TiFeNiAl (F-43m, no. 216) was studied in PET-OMat-S (machine-learned potential) (remark: without LO-TO splitting), where its highest optical phonon frequency at Γ equals 330 cm⁻¹. Sc2AsPO6 (R3m, no. 160) was studied in SevenNet-0 (machine-learned potential), where its bulk modulus K equals 67 GPa. Sr2FeO2F2 (I4/mmm, no. 139) was studied in TM, where its N(E) within ~0.2 eV of E_F equals 0.192 states/eV per atom, its near-E_F spin polarization equals -66.60 % and its maximum local spin moment equals 3.213 μB. CdAlAsSe (R3m, no. 160) was studied in PBEsol (remark: doubtful), where its orientationally averaged electronic relative permittivity ε_r,∞ equals 8.752 and its polarization-averaged long-wavelength refractive index equals 2.958. Within r²SCAN, TiWPtAl3 (Amm2, no. 38) is found to have a N(E) within ~0.2 eV of E_F of 0.333 states/eV per atom, an intraband plasma frequency ω_p (isotropic average) of 2.937 eV and a directionally averaged resistivity–mean free path product of 25.50 10⁻¹⁶ Ω m². Cu3Au-type HfPt3 (-2.25% biaxial strain in the (001) plane) was studied in GW (G0W0 from PBEsol), where its calculated band gap E_g equals 0.0 eV. La3GaO (P4/mmm, no. 123) was studied in HSE06, where its N(E) within ~0.2 eV of E_F equals 0.692 states/eV per atom. Within LAK, Ti2NbBi (P4/mmm) is found to have a N(E) within ~0.2 eV of E_F of 0.836 states/eV per atom and an average electron speed at the Fermi level of 3.165 10⁵ m/s. GaVO4 (P2/c, no. 13) was studied in PBEsol+U (remark: doubtful), where its direction-averaged hole mass m_h (harmonic mean) equals 1.120 m_0. Within SCAN, B2 RhAl (Pm-3m, no. 221) (-1% biaxial strain in the (111) plane) is found to have an average volume per atom of 13 Å³/atom. LaYCu2O6 (R32, no. 155) was studied in r²SCAN, where its calculated band gap E_g equals 0.0 eV. Within SCAN, Mg3Se2Te (I-4m2, no. 119) is found to have an average volume per atom of 28 Å³/atom. Ti2PtPd (Cmmm, no. 65) was studied in LDA, where its formation energy per atom equals -0.8 eV/atom. Within HSE06, PbSn5Se6 (C2/m, no. 12) is found to have an average volume per atom of 27 Å³/atom. Within PET-OMAD-S (machine-learned potential), CuIn2 (Fm-3m, no. 225) is found to have a Hill shear modulus of 26.35 GPa, a Young's modulus (Voigt–Reuss–Hill average) of 69.84 GPa, an elastic stiffness coefficient c11 of 103.9 GPa, an elastic stiffness coefficient c12 of 48.03 GPa, an elastic stiffness coefficient c44 of 25.32 GPa and a maximum zone-centre phonon frequency ω_max of the modelled cell of 176.4 cm⁻¹. Within PBEsol+SOC, ordered Fe2Sb0.5As0.5 (Imma, no. 74) is found to have a calculated band gap E_g of 0.0 eV. Y2S (P63mc) (on the lattice of Sc2S) was studied in r²SCAN, where its average nearest-neighbor distance ⟨d_NN⟩ equals 2.576 Å and its ⟨d_NN⟩ (Y site, 3-fold coordination) equals 2.577 Å. CoIrGe2 (Pmc21) was studied in PBEsol+DMFT, where its maximum PM-phase persistent d-shell moment equals 0.144 μB, its largest instantaneous d-shell magnetic moment equals 1.356 μB and its quasiparticle mass enhancement 1/Z equals 1.204. Sr2TlInBr5Cl (P1) was studied in PBEsol, where its average volume per atom equals 37 Å³/atom. Within optB88-vdW, 3R-TaS2 (-1% biaxial strain in the (0001) plane) is found to have an average volume per atom of 19 Å³/atom. Measurements on unstrained TaS2 (Fmm2) find a volume of 35.06 Å³/atom (diffraction). TaW2Mo2C5 (P3m1) was studied in r²SCAN, where its formation energy per atom equals -0.2 eV/atom. Within LMBJ, BeHgSn2As4 (I-42m, no. 121) is found to have an effective mass of electrons of 0.04 m_0. Within TASK, Rb5AuI4 (I4/mmm) (remark: doubtful) is found to have a direction-averaged hole mass m_h (harmonic mean) of 2.999 m_0. Within r2SCAN+D3(BJ), ZnSiSe3 (R-3, no. 148) is found to have a ρ_calc of 5.154 g/cm3, an average nearest-neighbor distance ⟨d_NN⟩ of 2.386 Å, an a-axis length of 6.296 Å, a unit-cell parameter c of 18.60 Å and a mean bond length at the Si site for 6-fold coordination of 2.467 Å. α-ThSi2-type LaGe2 (I4_1/amd, no. 141) (+0.5% uniaxial strain along [001]) was studied in HSE06, where its calculated band gap E_g equals 0.0 eV. Measurements on unstrained LaGe2 (ThSi2 type (tI12), I41/amd) find a band gap of 0 eV (a metal, no gap). Nb4V3WAl4 (P2/m, no. 10) was studied in r²SCAN, where its mean bond length at the V site for 6-fold coordination equals 2.537 Å and its mean bond length at the W site for 6-fold coordination equals 2.575 Å. Within r²SCAN, ZnN6 (C2) is found to have a min. optical phonon freq. at Γ (imag. as negative) of 54.67 cm⁻¹. Within LDA, GaAlB2N4 (Pm, no. 6) (+1.5% biaxial strain in the (010) plane) is found to have a strain energy E_s of 7.610 meV/atom and an average of the two in-plane principal stresses (tension taken as positive) of 10.18 GPa. Within r²SCAN, Ca3InN (Pm-3m, no. 221) is found to have a ρ_calc of 3.464 g/cm3, an average nearest-neighbor distance ⟨d_NN⟩ of 2.666 Å, an a-axis length of 4.924 Å and a ⟨d_NN⟩ (In site, 12-fold coordination) of 3.482 Å. When it is measured, a = 4.986 Å (cubic). reidite (ZrSiO4) (+0.8% biaxial strain in the (001) plane) was studied in PET-OMAD-S+D3(BJ) (machine-learned potential), where its min. optical phonon freq. at Γ (imag. as negative) equals 196.8 cm⁻¹. Within LAK, Ti2Rh (I4/mmm, no. 139) (-1.2% biaxial strain in the (001) plane) is found to have a calculated band gap E_g of 0.0 eV. As measured, unstrained Ti2Rh (phase not stated) has a band gap of 0 eV (a metal, no gap). Within HSE06+D3(BJ), Hf3Zr2S6Se4 (P3m1) (at 0.5 GPa) is found to have an average volume per atom of 22 Å³/atom.